First-principles data

Q: What does r2SCAN0 give for Ba4Pt3O9 (space group P1)?
A: The formation energy from the elements is -1.96 eV/atom.

Task: estimate the the Bethe-Salpeter equation for an X-ray absorption spectrum (on r2SCAN's bands) result for Na₂TlCl₃ (sodium thallium chloride) (space group Pmc2₁, #26) (element: Cl, site: Cl2) (remark: at one of Cl's 3 sites).
Answer: Cl K-edge XANES first-peak cross section (BSE) 0.21 Mb

Q: What does DFT-r2SCAN give for MnTaO₄ (manganese tantalum oxide) (space group P-1, #2)?
A: The formation energy from the elements is -2.67 eV/atom.

Q: What does derived from AMSET without the carriers' screening of phonons (r2SCAN's bands fitted to HSE06's, with spin-orbit coupling), and from the phonons' Boltzmann equation (r2SCAN+rVV10) give for ordered CdTe₀.₂₅Se₀.₇₅ (space group I-42m, #121) (temperature: 300)?
A: The peak n-type ZT at 300 K with the calculated lattice thermal conductivity is 0.0212.

Q: What does PBE0 give for HfZrO4 (space group P21/c)?
A: The εs is 27.9.
Experiment gives Hf0.5Zr0.5O2 (alloy, mixed orthorhombic/tetragonal) a static permittivity of 61 (298 K, 10 nm ALD film, oxygen-deficient (0.1 s ozone dose), 1 kHz, zero bias, small-signal capacitance).

Task: estimate the r2SCAN, at 300 K with vibrations result for type-I clathrate K₄Si₂₃.
Answer: V(300 K) from r2SCAN with phonon contributions 20.43 A^3/atom
Experimentally, it has a volume of 20.24 Å³/atom (diffraction).

Task: estimate the strained cells' levels (r2SCAN, without spin-orbit coupling) result for CaZn₂Te₃ (calcium zinc telluride) (space group Cc, #9).
Answer: electron deformation potential 3.8 eV

Q: What does r2SCAN+rVV10 give for CdClF (space group R-3m)?
A: The calculated band gap Eg of an isolated single layer is 3.92 eV.

Task: estimate the DFT-HSE06 result for SrBi₂O₆ (strontium bismuth oxide) (space group P-31m, #162).
Answer: calculated VBM–CBM gap 2.80 eV
Measurements on it find an optical gap of 1.93 eV (diffuse reflectance).

Task: estimate the DFT-r2SCAN result for the (010) surface of SrCo2Ga3 (space group Cmcm).
Answer: workfunction 3.21 eV

Task: estimate the DFT-r2SCAN result for FeCoSi₂ (iron cobalt silicide) (space group P2₁, #4).
Answer: width of the hyperbolic energy window 0.00 eV, metric chroma (C*) 2, perceptual lightness L* 73, color coordinate a* -2, colour coordinate b* 0.0 and solar absorptance of a flat surface 54 %

Q: What does DD-r2SCANH with spin-orbit coupling give for Cu₂ZnSiTeS₃ (space group P1, #1)?
A: The calculated VBM–CBM gap is 2.35 eV.